With PBEsol, we obtain for HfSiO4 [I41/amd] a total (electronic + ionic) dielectric constant of 12. In the lab, HfSiO4 (I41/amd) shows a static permittivity of 9.71 (powder, LCR meter at 1 MHz).

With LDA, we obtain for wurtzite AlAs a total (electronic + ionic) dielectric constant of 11. In experiments on AlAs (F-43m), the static permittivity is 10.06 (300 K).